| formula | space group | case | method | remark | result | experimental value |
|---|---|---|---|---|---|---|
| ZnSe | - | point defect Li_i[0], 32-atom cell, Se-rich growth conditions | LDA | doubtful: it includes the strain energy of another functional's geometry | energy of formation 0.25 eV | - |
| NiSi(010) surface | Pmmn | 11.5-Å-thick slab | PBE | - | WF 4.89 eV | NiSi (Pnma): work function 4.7 eV |
| HfNbC2 | P4/mmm | point defect Ti_Hf, 1 out of 8 | r²SCAN+SOC | doubtful: it includes the strain energy of another functional's geometry | substitution energy 0.20 eV | - |
| ordered Hf0.5Zr0.5O2(010) surface | P2_1/m | 3.6-Å-thick slab | HSE06@PBE | - | E_vac − E_CBM 1.93 eV | - |
| anatase-type ZrO2 | - | - | MACE-MPA-0 (machine-learned potential) | - | atomic volume 15.0 Å³/atom | ZrO2 (P21/c): volume 11.73 Å³/atom (298 K, diffraction) |
| MnNi3 | - | (111) film, about 8 Å thick, with Co for the outermost Ni | PBE | - | magnetic moment per atom 1.65 μB/atom | - |
| InGaO3 | R32 | point defect Ge_Ga, 1 out of 8 | PBEsol | - | a-axis lattice constant 5.304 Å; unit-cell edge length c 13.93 Å; mean dopant-site bond length (CN = 6) 1.961 Å; relative change in mean atomic volume 0.922 % | - |
| WC-type WN(11-20) surface | - | 8.6-Å-thick slab | PBE | - | surface energy γ 1.69 J m-2 | - |
| ordered In0.25Ga0.25Al0.5N | Pm | - | PBE | - | bulk modulus K 166 GPa | - |
| LiNbO3 | R3m | - | PBEsol | - | atomic volume 12.3 Å³/atom | LiNbO3 (R3c): volume 10.55 Å³/atom (diffraction) |
| GeSb2Se2Te2 | R3m | sheet, 2 layers | HSE06 | doubtful: the gap is so narrow that the bands may be crossed or inverted | theoretical lowest direct band-gap energy E_dir 0.240 eV | - |
| antifluorite Li2Se | - | point defect Cl_Se, 1 out of 16 | LDA | - | substitution energy 0.89 eV | - |
| HfNb2CN2 | P-3m1 | point defect Ta_Hf, 1 out of 4 | PBE | doubtful: it includes the strain energy of another functional's geometry | substitution energy 1.71 eV | - |
| Hf2CN(110) surface | P4/mmm | 6.8-Å-thick slab | rev-vdW-DF2 | - | average DOS within approximately ±0.2 eV of the Fermi level 0.260 states/eV per atom | - |
| LuSc2N3(10-10) surface | P-3m1 | 11.2-Å-thick slab | WC | - | ionization energy 3.60 eV | - |
| TaMoTeSe3 | - | two-dimensional structure | PBEsol | doubtful | average DOS within approximately ±0.4 eV of the Fermi level 0.539 states/eV per atom | - |
| rutile MgF2(101) surface | P4_2/mnm | 5.2-Å-thick slab | PBE | - | theoretical E_gap 5.93 eV | bulk MgF2 (P42/mnm): optical gap 11.8 eV (single crystal) |
| ordered Sn0.5Ge0.25Si0.25O2 | I-4 | point defect V_Sn[0] (8-fold site), 24-atom supercell | PBEsol | - | mean radial displacement of the defect's first coordination shell (positive outward) 0.110 Å; largest displacement magnitude among host-lattice atoms 0.302 Å | - |
| ordered Sn0.5Si0.5C | P3m1 | point defect C_Si[0] (site 1 of 3), 36 atoms per supercell, pure elements as reference | AM05 | doubtful: it includes the strain energy of another functional's geometry | energy of formation 5.07 eV | - |
| LiSbSe2 | P4/nmm | - | PBE+D3(BJ) | - | atomic volume 23.0 Å³/atom | - |
| face-centered cubic Cd(001) surface | - | 9.0-Å-thick slab | PBE+D3(BJ)+SOC | - | WF 4.05 eV | Cd (P63/mmc): work function 4.1 eV (value at 0 K) |
| GeTe | - | (11-20) film, about 13 Å thick, with Sn for the outermost Ge | rev-vdW-DF2 | - | theoretical E_gap 0.16 eV | - |
| ScBiAl2O6 | R3 | - | PBE | - | bulk modulus K 154 GPa | - |
| GaAlO3 | R-3 | - | WC | doubtful: it includes the strain energy of another functional's geometry | ΔE_f -2.49 eV per atom | - |